First-principles data

MoMgTeO6 (space group P2_12_12, orthorhombic) by r2SCAN meta-GGA => energy of formation -2.03 eV/atom
FeLiAs2O7 (space group P2_1, monoclinic) by r²SCAN+U => energy of formation -1.67 eV/atom
AuRbCl3 (space group C2/m, monoclinic) by r²SCAN+rVV10 => energy of formation -1.23 eV/atom
MnBaPF (space group P4/nmm, tetragonal) by r²SCAN+rVV10 => energy of formation -2.27 eV/atom
SbCl4F (space group I-4, tetragonal) by r²SCAN+D4 => energy of formation -1.21 eV/atom
NaOCN (space group R3m) by DFT (PBE) => energy of formation -0.95 eV/atom; vs measured: formation enthalpy = -405 kJ/mol (298.15 K, critically evaluated thermochemical data)
Cr5RbTe4Se4 (space group C2/m, monoclinic) by r2SCAN meta-GGA => energy of formation -0.75 eV/atom
RhEuSiH (space group P4/nmm, tetragonal) by r2SCAN meta-GGA => energy of formation -0.90 eV/atom
ZnSnNCl (space group Pna21) by r2SCAN meta-GGA => energy of formation -0.40 eV/atom
MnInO3 (space group P63cm) by r²SCAN+U => energy of formation -1.98 eV/atom
CdMg2Sb2 (space group P-4m2, tetragonal) by r²SCANh => energy of formation -0.41 eV/atom
Co3TaSi2 (space group P6/mmm, hexagonal) by r2SCAN meta-GGA => energy of formation -0.33 eV/atom